We ran r²SCAN on Ta5Ge3 (space group P4mm) and found that its calculated density is 13.77 g/cm^3, its formation energy with respect to competing phases is 225 meV/atom, its cohesive energy Ec is 6.62 eV atom⁻¹ and its density of states at the Fermi energy is 0.39 per eV per atom.
When CaLa2Cu2Be4 (space group Cmmm) is calculated with r²SCAN, the bulk modulus is 59 GPa.
We ran r²SCAN on Ta3V6Hg2B16 (space group R-3m) and found that its formation energy per atom is -0.66 eV atom⁻¹.
When LiBaAl3N4 (space group P42/m) is calculated with r2SCAN+rVV10, the computed band gap is 2.74 eV.
When ZnSO4 (space group Pnma) is calculated with HSE06, the formation energy per atom is -1.50 eV atom⁻¹. As measured, it has a formation enthalpy of -983 kJ/mol (powder, standard thermochemical table).
When Ba2CaCu2Si2 (space group P-3m1) is calculated with r2SCAN+rVV10, the formation energy per atom is -0.36 eV atom⁻¹.
We ran r²SCAN on Mn5FeCr6N12 (space group Cmmm) and found that its computed band gap is 0.00 eV.
We ran r²SCAN on the (103) surface of TiW2MnFe5Al3 (space group I-4m2) (no spin) (remark: may be polar) and found that its surface energy per unit area is 3.79 J/m^2.
When AcSiSe3 (space group P21/c) is calculated with r2SCAN+rVV10, the calculated density is 5.94 g/cm^3, the formation energy with respect to competing phases is -91 meV/atom and the cohesive energy Ec is 4.86 eV atom⁻¹.
When RbHf7N8 (space group R-3m) is calculated with r²SCAN, the formation energy per atom is -1.75 eV atom⁻¹.
We ran r2SCAN+U on Fe3V2O8(AsO4) (space group Cmcm) and found that its shear modulus of elasticity is 57 GPa and its E is 143 GPa.
When Ag2Cd7S8 (space group I-4m2) is calculated with r2SCAN+rVV10, the calculated density is 5.00 g/cm^3, the formation energy with respect to competing phases is 55 meV/atom and the cohesive energy Ec is 2.98 eV atom⁻¹.
We ran r²SCAN on CuFe2O4 (space group P4122) and found that its maximum local moment m_max is 3.74 μ_B, its magnetization is 0.16 T and its E(lowest non-FM order) − E(FM) is -225 meV per magnetic atom. When CuFe2O4 (tetragonal spinel, I41/amd) is measured, the saturation magnetisation is 0.17 T.
We ran HSE06 on In2(CN2)3 (space group P312) and found that its computed minimum direct band gap is 2.44 eV.
We ran HSE06 on MgP2H4 (space group I-42d) and found that its formation energy per atom is -0.23 eV atom⁻¹.
When NaCuO2 (space group Cmcm) is calculated with r2SCAN+U, the calculated density is 3.82 g/cm^3.
When Lu2Ge2O7 (space group C2/m) is calculated with r²SCAN, the computed band gap is 4.51 eV.
When a neutral Ti-site vacancy (V_{Ti}) in Ca14Ti13O38H3(OH) (space group Pm) is calculated with r2SCAN+U, the vacancy-induced Δμ_tot is 0.00 μ_B.
When CsTa4Ru7Ge2As4 (space group I-4m2) is calculated with r2SCAN+rVV10, the shear modulus of elasticity is 58 GPa and the E is 146 GPa.
We ran r²SCAN on ThHfO4 (space group C2/c) and found that its computed band gap is 5.18 eV.
When NaB3As (space group P-3m1) is calculated with r2SCAN+rVV10, with faces that a learned potential relaxed and DFT didn't, the formation energy of a 5 nm nanoparticle from MLIP-relaxed slabs (no DFT relaxation) is -0.064 eV atom⁻¹.
We ran HSE06+D3 on CaGa2Te4 (space group R-3m) and found that its average volume per atom is 31.0 Å3/atom.
We ran r2SCAN+rVV10 on CaThTe2 (space group P4/mmm) and found that its shear modulus of elasticity is 28 GPa and its E is 74 GPa.
We ran r2SCAN+rVV10 on Li3BiO4 (space group P42/mnm) and found that its shear modulus of elasticity is 63 GPa and its E is 155 GPa.
We ran HSE06 with spin-orbit coupling where it matters, averaged at 300 K, over all directions on TlSe-type TlInS2 and found that its direction-averaged hole mass from HSE06 is 0.63 m_0.
We ran r²SCAN on Ir16Be8Al8H (space group Fmm2) (spin-paired calculation) and found that its formation energy per atom is -0.81 eV atom⁻¹.
When K17Mg9CdOF35 (space group I4mm) is calculated with HSE06, the bandgap calculated with spin–orbit coupling (SOC) is 4.43 eV.
We ran r²SCAN on antiperovskite Nd3SnN (space group Pm-3m) (remark: 4f moments left out) and found that its magnetic moment is 0.00 μ_B/atom.
When LiMg7GeV15O32 (space group R3) is calculated with r2SCAN+U, the bulk modulus is 168 GPa.
When Pd2Pt3Hg2Bi4 (space group R-3m) is calculated with r²SCAN, the calculated density is 13.55 g/cm^3, the formation energy with respect to competing phases is 48 meV/atom, the cohesive energy Ec is 3.42 eV atom⁻¹ and the density of states at the Fermi energy is 0.44 per eV per atom.
We ran r²SCAN on IrCu2Be15 (space group Imm2) and found that its formation energy per atom is -0.21 eV atom⁻¹.
We ran DD-RSH-CAM with spin-orbit coupling on defect chalcopyrite HgGa2S4 and found that its computed smallest vertical gap relative to the band gap Eg, both from DD-RSH-CAM is 0.00 eV.